crystal  symmetry  system  method  remark  result  lab value
MoTeSe  R3m  -  LAK  doubtful: it includes the strain energy of another functional's geometry  E_form -0.37 eV atom⁻¹  -
trigonal CeCu₂LaSn₂  P3̄m1  1 + 1 superlattice  DFT-PBEsol  -  maximum site-projected spin moment 0.621 μ_B  -
trigonal ordered MoS₁.₅Se₀.₅  P3m1  -  GLLB-SC  -  computed bandgap energy 1.11 eV  MoS1.5Se0.5 (alloy, P63/mmc): optical gap 1.79 eV (1 layer, photoluminescence)
SSeSn  -  sheet, two layers, turned 180°, Se over Se  PBE+D3(BJ)  doubtful  electron affinity (EA) 5.54 eV  -
hexagonal MoNbS₄  P6̄m2  -  PBE+D3(BJ)  -  V/N 17.9 A^3/atom  -
Sc₂SeTe₂  -  sheet, two layers, parallel, Te over Sc  DFT (LDA)  doubtful  electron affinity (EA) 5.20 eV  -
monoclinic AgAuCo₄Zn₂  P2/m  1 + 1 superlattice  WC  -  average DOS within approximately ±0.4 eV of the Fermi level 1.019 states/eV per atom; spin polarization near the Fermi level -61.63 %; maximum site-projected spin moment 1.498 μ_B  -
HfSTe  -  sheet, two layers, turned 180°, S over Hf  optB86b-vdW  -  average DOS within approximately ±0.2 eV of the Fermi level 0.226 states/eV per atom  -